First-principles data

## B2 LaIn
BEEF-vdW results
remark: without LO-TO splitting
maximum zone-center phonon frequency (no LO-TO splitting): 94 1/cm

## Ta4CuAu2 [Cmmm]
SOGGA results
remark: without LO-TO splitting
maximum zone-center phonon frequency (no LO-TO splitting): 290 1/cm

## Ca1 O8 Ti1 V2 [No. 119], in the CaZrV2O8 lattice
PET-MAD-S 1.6 (machine-learned potential) results
remark: without LO-TO splitting
maximum zone-center phonon frequency (no LO-TO splitting): 892 1/cm

## Co5 Rh4 Ru1 [No. 123]
DFT-PBEsol results
remark: doubtful: it relaxed to a cell whose proportions differ from the given one's by over 8%; without LO-TO splitting
maximum zone-center phonon frequency (no LO-TO splitting): 224 1/cm

## Mg1 Rh2 W1 [No. 123]
DFT-PBEsol results
remark: without LO-TO splitting
maximum zone-center phonon frequency (no LO-TO splitting): 292 1/cm

## C1 Ge7 [No. 38]
DFT (r2SCAN) results
remark: without LO-TO splitting
maximum zone-center phonon frequency (no LO-TO splitting): 534 1/cm

## Cu1 O1 Te1 Y1 [No. 129]
DFT-PBEsol results
remark: without LO-TO splitting
maximum zone-center phonon frequency (no LO-TO splitting): 490 1/cm

## B2 cobalt monoaluminide [No. 221], under biaxial strain of +3% in the (111) plane, other dimensions fixed
AM05 results
remark: without LO-TO splitting
maximum zone-center phonon frequency (no LO-TO splitting): 340 1/cm

## Rh1 Ti2 [No. 139], -1.2% equibiaxial strain in (001)
HISS results
remark: without LO-TO splitting
maximum zone-center phonon frequency (no LO-TO splitting): 386 1/cm

## cadmoselite (cadmium(II) selenide), -1% equibiaxial strain in (10-10)
DFT (r2SCAN) results
remark: without LO-TO splitting
maximum zone-center phonon frequency (no LO-TO splitting): 187 1/cm

## hexagonal tungsten silicide [No. 180]
DFT (LDA) results
remark: without LO-TO splitting
maximum zone-center phonon frequency (no LO-TO splitting): 426 1/cm
measured: WSi2 (I4/mmm): highest zone-centre phonon = 450 cm⁻¹ (film, Raman scattering)

## Br1 F2 Rb1 [No. 194], under biaxial strain of +2% in the (0001) plane, other dimensions fixed
HISS results
remark: without LO-TO splitting
maximum zone-center phonon frequency (no LO-TO splitting): 515 1/cm

## Ni1 V2 [No. 69], +2% equibiaxial strain in (010)
DFT (r2SCAN) results
remark: without LO-TO splitting
maximum zone-center phonon frequency (no LO-TO splitting): 278 1/cm

## AgCuMgSnTe4 [I-4], -2% uniaxial strain along [001]
DFT-PBEsol results
remark: without LO-TO splitting
maximum zone-center phonon frequency (no LO-TO splitting): 250 1/cm

## YSc2AlN4 [R-3m], +1.6% biaxial strain in the (10-10) plane
DFT (r2SCAN) results
remark: without LO-TO splitting
maximum zone-center phonon frequency (no LO-TO splitting): 673 1/cm

## Pd7 Tl1 [No. 139]
DFT (r2SCAN) results
remark: without LO-TO splitting
maximum zone-center phonon frequency (no LO-TO splitting): 200 1/cm

## Cd2 Mg1 O3 S1 Zn1 [No. 6], +0.8% [010] uniaxial strain
DFT-PBEsol results
remark: without LO-TO splitting
maximum zone-center phonon frequency (no LO-TO splitting): 517 1/cm

## Ga5N3As2 [R3m], +2% biaxial strain in the (10-10) plane
DFT-PBEsol results
remark: without LO-TO splitting
maximum zone-center phonon frequency (no LO-TO splitting): 603 1/cm

## HfTiAu [P4/nmm]
DFT (r2SCAN) results
remark: without LO-TO splitting
maximum zone-center phonon frequency (no LO-TO splitting): 299 1/cm

## Al4 Cu1 Ir2 Pt1 [No. 21]
DFT-PBEsol results
remark: without LO-TO splitting
maximum zone-center phonon frequency (no LO-TO splitting): 478 1/cm

## indium orthoarsenate [No. 63]
DFT (r2SCAN) results
remark: without LO-TO splitting
maximum zone-center phonon frequency (no LO-TO splitting): 905 1/cm

## Nb1 Pt2 [No. 71], -0.8% equibiaxial strain in (001)
DFT (r2SCAN) results
remark: without LO-TO splitting
maximum zone-center phonon frequency (no LO-TO splitting): 201 1/cm

## C1 Hf4 O1 [No. 10]
MACE-MPA-0 (machine-learned potential) results
remark: without LO-TO splitting
maximum zone-center phonon frequency (no LO-TO splitting): 454 1/cm

## cristobalite-type boron arsenate [No. 82], under biaxial strain of +2.4% in the (110) plane, other dimensions fixed
DFT-PBEsol results
remark: without LO-TO splitting
maximum zone-center phonon frequency (no LO-TO splitting): 940 1/cm